At the HSE06 level, scheelite GdAsO4 (remark: doubtful: it includes the strain energy of another functional's geometry) shows an E_f of -2.44 eV atom⁻¹.
According to LDA, Tl2S (space group P-3m1) (keeping the Tl2Se lattice) (remark: doubtful: it relaxed to a cell whose proportions differ from the given one's by over 8%) has an elastic stiffness constant C33 of 20.02 GPa, an elastic stiffness constant C44 of 19.00 GPa, a Hill-averaged Poisson ratio of 0.263, an isotropic aggregate VP of 2.090 km/s, a polycrystalline transverse sound velocity of 1.186 km/s and a Debye temperature from elastic wave velocities of 127.1 K.
According to PBE0-1/3, LuF3 (space group Pmmn) (keeping the LaF3 lattice) has a calculated lowest direct band-gap energy E_dir of 9.641 eV.
At the optPBE-vdW level, gamma-Ta2Ba4O9 (space group P6_3/m) (P = 12 GPa) shows an electron band mass of 1.77 m_0.
According to PBEsol, VInCsCl6 (space group P312) (spin-parallel state) has a magnetization M of 0.33 Bohr magnetons per atom.
According to SCAN, InCr2Hf (space group P4/mmm) (remark: not the ground state) has a maximum site-projected spin moment of 2.642 μB.
According to PET-OMAD-S (machine-learned potential), LuYH2O2S2 (space group Pm) (-1.2% (001) biaxial strain) has an E_strain of 1.740 meV/atom and an average in-plane stress (σxx + σyy)/2 (tensile > 0) of -1.575 GPa.
According to TASK, MoCa2SrN4 (space group Pmn2_1) (remark: doubtful) has a directionally averaged hole effective mass (harmonic mean) of 1.788 m_0.
At the rVV10 level, C9H5N (space group P-1) (-1.5% (010) biaxial strain) shows an E_strain of 1.078 meV/atom and an average in-plane stress (σxx + σyy)/2 (tensile > 0) of -1.144 GPa.
According to HSE06, AlMn2B2 MAB phase (-1.2% (001) biaxial strain) (remark: doubtful: the run may have ended in a false, metastable or unconverged electronic or spin state) has an electronic density of states near the Fermi level (within about 0.2 eV) of 0.101 states/eV per atom, a spin polarization near the Fermi level of 99.57 %, a maximum site-projected spin moment of 0.617 μB, an E_strain of 5.126 meV/atom and an average in-plane stress (σxx + σyy)/2 (tensile > 0) of -7.950 GPa. Experiment gives unstrained AlMn2B2 (Cmmm) an ordered moment of 0.71 μB (for Mn, 1.6 K, neutron powder diffraction).
According to r²SCAN+D3(BJ), C8H26Al2N4 (space group P-1) (-1% (001) biaxial strain) has an average volume per atom of 8.0 Å3/atom.
According to PET-OMat-S (machine-learned potential), Zn2BaSi (space group R3m) has a bulk modulus B0 of 41 GPa.
At the vdW-DF-cx level, Hf2Nb2WC5 (space group R3m) shows an electronic density of states near the Fermi level (within about 0.2 eV) of 0.269 states/eV per atom.
At the PBEsol level, BiAgSr2 (space group Fm-3m) shows a ΔE relative to P4/mmm (form 1) of -100.2 meV/atom.
At the LDA level, Nb12WO33 (space group C2) (+1% biaxial strain in the (100) plane) shows a calculated band gap of 1.87 eV.
According to PBEsol, Al4SiC4 (space group P6_3mc) (-2% (0001) biaxial strain) has an average volume per atom of 10.9 Å3/atom. When unstrained Al4SiC4 (P63mc) is measured, the volume is 11.20 Å³/atom (298 K, diffraction).
According to M06-HF, ThRhAs (space group F-43m) has a calculated band gap of 5.34 eV.
According to r2SCAN, Al2YLaO6 (space group Pmma) (Pmma atomic arrangement with 33% mixed pairs) has an E_f of -3.67 eV atom⁻¹.
At the WC level, chalcopyrite AlAgSe2 (+0.5% [001] uniaxial strain) shows an average volume per atom of 24.2 Å3/atom. Measurements on unstrained AlAgSe2 (I-42d) find a volume of 23.83 Å³/atom (diffraction).
According to mBEEF, MgLa2CoAu (space group P4/mmm) has an electronic density of states near the Fermi level (within about 0.2 eV) of 0.599 states/eV per atom.
According to PBEsol, LiAgCrO4 (space group I-4) (remark: without LO-TO splitting) has a highest optical phonon frequency at Γ of 878 1/cm.
At the LDA level, ordered Nb0.8Ta0.2C (space group I4/m) (keeping the Hf4TaC5 lattice) shows a calculated band gap of 0.00 eV.
According to HSE06, Au2BeF4 (space group I-42m) (keeping the BeAg2F4 lattice) has a calculated band gap of 0.96 eV.
At the HSE06 level, Sc4Sb2PS (space group P4/mmm) (remark: without LO-TO splitting) shows a highest optical phonon frequency at Γ of 292 1/cm.
At the PBEsol level, BiInHg2Sr (space group C2/m) (-1% (010) biaxial strain) shows an E_strain of 0.727 meV/atom and an average in-plane stress (σxx + σyy)/2 (tensile > 0) of -0.475 GPa.
At the HSE06 level, Sn2Ta (space group P6_222) shows an electronic density of states near the Fermi level (within about 0.2 eV) of 0.408 states/eV per atom.
According to r2SCAN, Ir6ZrHfB (space group F-43m) (-1.5% (001) biaxial strain) has a crystal density of 18.48 g/cc, an average nearest-neighbor distance of 2.232 Å, a shortest Hf nearest-neighbour distance of 2.810 Å, a longest Hf–neighbour distance in the first coordination sphere of 2.849 Å and a (001) out-of-plane strain of 1.188 %.
At the rVV10 level, C6H4Br2O2S (space group Pc) shows a min. optical phonon freq. at Γ (imag. as negative) of 24.59 1/cm.
At the LMBJ level, Zn3PbCd6S2Te8 (space group P1) shows a calculated band gap of 1.57 eV.
According to TASK, MnCo2Al2Ga2 (space group Fmm2) has an electronic density of states near the Fermi level (within about 0.4 eV) of 0.478 states/eV per atom, a spin polarization near the Fermi level of 9.18 % and a maximum site-projected spin moment of 3.375 μB.
At the r2SCAN level, Mg5ZrTa3 (space group C2) shows an electronic density of states near the Fermi level (within about 0.4 eV) of 0.538 states/eV per atom.
According to PBEsol, AlHfZr4N6 (space group C2/m) has an average volume per atom of 12.5 Å3/atom.